First-principles data

AsB5P2Sb2 (C2, no. 5) | rVV10 (remark: doubtful: it includes the strain energy of another functional's geometry) | E_f 0.06 eV per atom
Cd5S5SeZn (Cm, no. 8) | AM05 (remark: doubtful: it includes the strain energy of another functional's geometry) | E_f -0.59 eV per atom
Li2RaGeTe2Se2 (Fmm2) | PET-MAD-S 1.6 (machine-learned potential) | E_f -1.10 eV per atom
PtSc6Se2 (P-62m, no. 189) | r2SCAN meta-GGA | E_f -1.09 eV per atom
MgO4Os (Cmmm, no. 65) | rev-vdW-DF2 (remark: doubtful: it includes the strain energy of another functional's geometry) | E_f -1.72 eV per atom
MoS10Ta4 (R3m, no. 160) | BEEF-vdW (remark: doubtful: it includes the strain energy of another functional's geometry) | E_f -1.03 eV per atom
Al4CeNi (Cmcm, no. 63) | OFR2 (remark: doubtful: it includes the strain energy of another functional's geometry) | E_f -0.54 eV per atom
AlPd2Sr (Pmmn, no. 59) | vdW-DF (remark: doubtful: it includes the strain energy of another functional's geometry) | E_f -0.85 eV per atom
Al2SSeTe (Cc, no. 9) | rSCAN | E_f -0.93 eV per atom
In4Cu4BiSb3 (P-43m) | r2SCAN meta-GGA | E_f 0.04 eV per atom
Cs3KNa2As2 (C2/m) | r2SCAN meta-GGA | E_f -0.41 eV per atom
BiMg2O6P (Cmcm, no. 63) | MACE-MPA-0 (machine-learned potential) | E_f -2.46 eV per atom
orthorhombic Ba2SiO4 (Pnma) | SCAN+rVV10 (remark: doubtful: it includes the strain energy of another functional's geometry) | E_f -3.38 eV per atom [observed: formation enthalpy -2287.8 kJ/mol, or -3.3874 eV/atom (298 K)]
MoS4Te2W2 (Cm, no. 8), nanosheet, 1 layer | SG4 (remark: doubtful: it includes the strain energy of another functional's geometry) | E_f -0.63 eV per atom
Ag6CsNa4P4Rb (P2/m, no. 10) | HSE06 hybrid DFT | E_f -0.32 eV per atom
IrO3Sr (P63mc, no. 186) | vdW-DF-cx (remark: doubtful: it includes the strain energy of another functional's geometry) | E_f -1.85 eV per atom
auricupride (AuCu3) | DFT (PBEsol) | E_f -0.05 eV per atom [observed: formation enthalpy -29 kJ/mol (320 K)]
PdNb2S4Se2 (C2/m) | SevenNet-0 (machine-learned potential) (remark: doubtful: it includes the strain energy of another functional's geometry) | E_f -0.74 eV per atom
RuPt (R-3m) | OFR2 (remark: doubtful: it includes the strain energy of another functional's geometry) | E_f 0.09 eV per atom
Li2N2U (P-3m1, no. 164) | SCAN+rVV10 (remark: doubtful: it includes the strain energy of another functional's geometry) | E_f -1.05 eV per atom
YRhGa (Pnma) | r²SCAN+SOC (remark: doubtful: it includes the strain energy of another functional's geometry) | E_f -0.95 eV per atom
Al2InN4Y (P2/m, no. 10) | r2SCAN meta-GGA | E_f -1.05 eV per atom
AuInLa (Pnma, no. 62) | AM05 (remark: doubtful: it includes the strain energy of another functional's geometry) | E_f -0.69 eV per atom
Fe6PtNi2 (C2/m) | AM05 (remark: doubtful: it includes the strain energy of another functional's geometry) | E_f -0.01 eV per atom
Fe3B4 (Immm) | DFT (PBEsol) | E_f -0.33 eV per atom
GeO6SrTe (P312, no. 149) | HSE06 hybrid DFT | E_f -1.90 eV per atom
Fe3Pd2Pt (Pmmm, no. 47) | PET-OMat-S (machine-learned potential) | E_f -0.12 eV per atom
Ag3PTe4 (Pmn21, no. 31) | DFT (PBEsol) | E_f 0.07 eV per atom
CsF6Pt (R-3m, no. 166) | vdW-DF3-opt2 (remark: doubtful: it includes the strain energy of another functional's geometry) | E_f -1.83 eV per atom
RhTi (Cmcm, no. 63) | mBEEF (remark: doubtful: it includes the strain energy of another functional's geometry) | E_f -0.88 eV per atom [observed: RhTi (phase not stated): formation enthalpy -143 kJ/mol (calorimetry at 1400 K, high-temperature mixing calorimetry)]
HfTe (P4/nmm, no. 129), nanosheet, 1 layer | r²SCAN+D3(BJ) | E_f -0.68 eV per atom
FO4Rb3 (I4/mmm, no. 139) | DFT (PBEsol) | E_f -1.26 eV per atom